## CaZnSn in Pnma
MACE-MPA-0 (machine-learned potential) results
mean atomic volume: 24.1 Å^3/atom
experimental value: CaZnSn (P63mc): volume 23.86 Å³/atom (diffraction)

## intermetallic Ti4AuAg in P4/mmm, No. 123
EAM (force field) results
remark: doubtful: it relaxed to a cell whose proportions differ from the given one's by over 8%
mean atomic volume: 18.0 Å^3/atom

## AlIn4PAs4 in I-4m2, No. 119
PET-MAD-S 1.6 (machine-learned potential) results
mean atomic volume: 26.7 Å^3/atom

## rocksalt ThN in Fm-3m, No. 225
r2SCAN results
mean atomic volume: 17.3 Å^3/atom
experimental value: volume 17.01 Å³/atom (diffraction)

## In3S4 (indium sulfide) in Cmmm, No. 65
PET-OMAD-S (machine-learned potential) results
mean atomic volume: 22.3 Å^3/atom
experimental value: In3S4 (Fd-3m): volume 22.02 Å³/atom (diffraction)

## LaH3 (lanthanum hydride) in P63/mmc, No. 194
PBEsol results
mean atomic volume: 11.9 Å^3/atom

## ScNi2Sb (scandium nickel antimonide) in Fm-3m, No. 225
LDA results
mean atomic volume: 14.2 Å^3/atom

## Y2PdAg in P4/mmm
PBEsol results
mean atomic volume: 21.9 Å^3/atom

## Li2SiTeSe2 in Cmc21, No. 36
r2SCAN results
mean atomic volume: 25.3 Å^3/atom

## Ag2NiGaF8 (silver nickel gallium fluoride) in Cmmm, No. 65
SevenNet-0 (machine-learned potential) results
mean atomic volume: 14.1 Å^3/atom

## Ti4GaAlN2 (titanium gallium aluminum nitride) in P-6m2, No. 187
PBEsol results
mean atomic volume: 12.8 Å^3/atom

## Sr2SiO4 in Fddd, No. 70
rigid-ion Morse (force field) results
mean atomic volume: 15.6 Å^3/atom

## Au2Zn3 in Fdd2
r2SCAN+D4 results
mean atomic volume: 15.2 Å^3/atom

## intermetallic Co4Pt5Ni in P4/mmm, No. 123
MACE-MPA-0 (machine-learned potential) results
mean atomic volume: 13.5 Å^3/atom

## intermetallic Ti2WAl in P4/mmm, No. 123
r2SCAN results
mean atomic volume: 16.1 Å^3/atom

## intermetallic Au2Ag3 in C2/m, No. 12
r2SCAN results
mean atomic volume: 17.4 Å^3/atom